In4N3P [P3m1]; HSE06; theoretical energy gap 0.00 eV
ordered In0.2Ga0.8As [Imm2]; LC-ωPBE; theoretical energy gap 5.25 eV; vs measured: In0.2Ga0.8As (alloy, F-43m): band gap = 1.13 eV (film, 300 K, direct, epitaxial single crystal on (100) GaAs, n = 1e17 to 1e18 cm-3, electroreflectance)
Ca6Ni3Pd2Rh [Immm]; r²SCAN-L; theoretical energy gap 0.00 eV
SiP [C2/m], [010] axis strained uniaxially by +1.5%; HSE06+D3(BJ); theoretical energy gap 1.05 eV; vs measured: unstrained SiP (Cmc21): band gap = 1.71 eV
Au7Cu [Fm-3m]; rev-vdW-DF2; theoretical energy gap 0.00 eV
KO8 [I4mm]; HISS; theoretical energy gap 0.00 eV
Sn2Pt2S4TeSe3 [Cm]; HSE12s; theoretical energy gap 1.13 eV
TiAgZnAl [Pmmm]; WC; theoretical energy gap 0.00 eV
MgAg3 [P6_3/mmc], using the PdAg3 cell parameters; LAK; theoretical energy gap 0.00 eV
O3-LiMoO2; revTPSS; theoretical energy gap 0.00 eV
ordered In0.5Al0.5P [R3m], +1% isotropic strain within the (11-20) plane; GW (G0W0@HSE06); theoretical energy gap 2.07 eV; vs measured: In0.5Al0.5P (alloy, F-43m): smallest direct gap = 2.61 eV (film, 6e+17 carriers per cm³, p-type cladding layer in laser structure, photoreflectance)
RuRhPtAl3 [Amm2], -3% isotropic strain within the (001) plane; r²SCAN+SOC; theoretical energy gap 0.00 eV